First-principles data

crystal, symmetry, system, functional, result, experimental value
hexagonal Rb3Sb, -, -, PBE0@PBE, calculated smallest valence-to-conduction band gap at the same k-point 1.423 eV, "Rb3Sb (cubic, Li3Bi type, Fm-3m): band gap 1.0 eV (p-type)"
rocksalt TiN, -, [110] axis strained uniaxially by -1%, DFT-PBE, average volume per atom 9.6 Å^3/atom, unstrained TiN (Fm-3m): volume 9.51 Å³/atom (diffraction)
CoPd, P-6m2, -, DFT-PBE, magnetic moment per atom 1.14 μB per atom, "CoPd (Fm-3m): saturation moment per atom 1.16 μB (extrapolated to 0 K and infinite field, magnetic induction)"
SiP, -, "nanosheet, both in-plane lattice constants changed by +2%", DFT (LDA), ionization energy 5.87 eV, -